Computed values

Q: What does HSE06 give for RbPbCl2F (space group Amm2)?
A: The net magnetization is 0.0 μ_B/atom.

Q: What does r2SCAN+U give for Cd2P2O7 (space group C2/m)?
A: The net magnetization is 0.0 μ_B/atom.

Task: estimate the r2SCAN+U result for NiBO3 (space group R-3).
Answer: density 4.67 g/cm^3 and signed distance to the hull of all other phases (positive above) 66 meV atom⁻¹

Measurements on Na4Fe2O5 (P21/c) find a volume of 13.62 Å³/atom (diffraction).
Q: What does r2SCAN give for Na4Fe2O5 (space group C2/m)?
A: The average volume per atom is 14 A^3/atom.

Q: What does PBE give for CsLi2Au2 (space group I4/mmm)?
A: The formation enthalpy is -0.3 eV/atom.

Q: What does r2SCAN+U give for Li3Mn2(PO4)3 (space group P-1)?
A: The net magnetization is 0.0 μ_B/atom.

Q: What does r2SCAN+rVV10 give for Sr2ZrCl8 (space group P2_1/c)?
A: The calculated Eg^dir is 3.63 eV.

Q: What does r2SCAN give for HfZr5Ir3 (space group Fmmm)?
A: The net magnetization is 0.0 μ_B/atom.

Task: estimate the r2SCAN result for Cu2AuZn (space group P4/nmm).
Answer: average volume per atom 14 A^3/atom

Task: estimate the r2SCAN result for LaNi2Ge2 (space group I4/mmm).
Answer: density 7.70 g/cm^3, signed distance to the hull of all other phases (positive above) -39 meV atom⁻¹, cohesive energy per atom 4.90 eV/atom and density of states at the Fermi level 0.79 per eV per atom

In experiments on Mn2O3 (bixbyite, Ia-3), the formation enthalpy is -959 kJ/mol (298 K).
Q: What does r2SCAN give for Mn2O3 (space group Immm)?
A: The formation enthalpy is -2.0 eV/atom.

Q: What does LDA give for V2CoRu (space group Fm-3m)?
A: The density is 8.99 g/cm^3 and the density of states at the Fermi level is 1.28 per eV per atom.

Q: What does r2SCAN give for ScRe5B3 (space group Fmmm)?
A: The modulus of rigidity (G) is 156 GPa and the Young modulus is 404 GPa.

Task: estimate the r2SCAN result for ScAl(BO3)2 (space group P312).
Answer: compression modulus 194 GPa

Q: What does r2SCAN+rVV10 give for Rb2LiCuCl6 (space group Fm-3m)?
A: The average volume per atom is 23 A^3/atom.

Experiment gives WCl6 (R-3) a volume of 25.50 Å³/atom (diffraction).
Q: What does r2SCAN+D4 give for WCl6 (space group Cm)?
A: The average volume per atom is 26 A^3/atom.

Q: What does r2SCAN+rVV10 give for BaAu2Se2 (space group C2/c)?
A: The net magnetization is 0.0 μ_B/atom.

Task: estimate the PBE result for Li9Al4 (space group C2/m).
Answer: net magnetization 0.0 μ_B/atom

Task: estimate the r2SCAN result for YFe4Rh2 (space group P4_2/mnm).
Answer: formation enthalpy -0.2 eV/atom

Q: What does r2SCAN+rVV10 give for TlCdI3 (space group Pnma)?
A: The formation enthalpy is -0.7 eV/atom.

Task: estimate the r2SCAN+U+rVV10 result for Cs2PbCrCl6 (space group I4/mmm).
Answer: average volume per atom 30 A^3/atom

Q: What does HSE06 give for CsNaCu2Se2 (space group P-3m1)?
A: The calculated VBM–CBM gap is 1.3 eV.

Q: What does r2SCAN give for Sr2Fe2O5 (space group Pmmm)?
A: The density is 5.34 g/cm^3, the cohesive energy per atom is 5.34 eV/atom and the density of states at the Fermi level is 0.144 per eV per atom.

When BaF2 (Fm-3m) is measured, the formation enthalpy is -1207.1 kJ/mol (298 K).
Task: estimate the HSE06 result for BaF2 (space group P-62m).
Answer: formation enthalpy -4.0 eV/atom